Calculations on HfCuNaN2 (P-4m2) with DFT (PBEsol) (remark: without LO-TO splitting) yield a top zone-centre optical mode of 518 cm^-1. Calculations on ZrN (P63/mmc) with optB88-vdW (remark: without LO-TO splitting) yield a top zone-centre optical mode of 623 cm^-1. Calculations on PtK2C2 (P-3m1) (under uniaxial strain of +2% in the [11-20] direction) with DFT (PBE) (remark: without LO-TO splitting) yield a top zone-centre optical mode of 1780 cm^-1. As measured, unstrained PtK2C2 (P-3m1) has a highest zone-centre phonon of 1840 cm⁻¹ (powder, Raman). Calculations on Bi3Al2In (P3m1) with BLYP+D3 (remark: without LO-TO splitting) yield a top zone-centre optical mode of 282 cm^-1. With revPBE+D3(BJ), we obtain for Ba2SbI (P4/mmm) (biaxially strained by +2.4% in the (001) plane, cell otherwise fixed) (remark: without LO-TO splitting) a top zone-centre optical mode of 118 cm^-1. Calculations on HgCdSe2 (P3m1) (on the lattice of HgZnSe2) with MACE-MPA-0 (machine-learned potential) (remark: without LO-TO splitting) yield a top zone-centre optical mode of 197 cm^-1. Calculations on Al6NbHf (C2/m) with PET-OMat-S (machine-learned potential) (remark: without LO-TO splitting) yield a top zone-centre optical mode of 341 cm^-1. Calculations on lonsdaleite Ge with GFN1-xTB (tight binding) (remark: without LO-TO splitting) yield a top zone-centre optical mode of 230 cm^-1. Experiment gives it a highest zone-centre phonon of 299 cm⁻¹ (4-layer polytype, powder, Raman). With PET-OMat-S (machine-learned potential), we obtain for IrCoSi2 (P21) (remark: without LO-TO splitting) a top zone-centre optical mode of 412 cm^-1. Calculations on GeSi5 (I-4m2) (-1% biaxial strain in the (110) plane) with PET-MAD-S 1.6 (machine-learned potential) (remark: without LO-TO splitting) yield a top zone-centre optical mode of 505 cm^-1. With MACE-MPA-0 (machine-learned potential), we obtain for TaZrBa2O6 (P4/mmm) (remark: without LO-TO splitting) a top zone-centre optical mode of 520 cm^-1. Calculations on BiRbO2 (C2/c) with DFT (PBE) (remark: without LO-TO splitting) yield a top zone-centre optical mode of 525 cm^-1.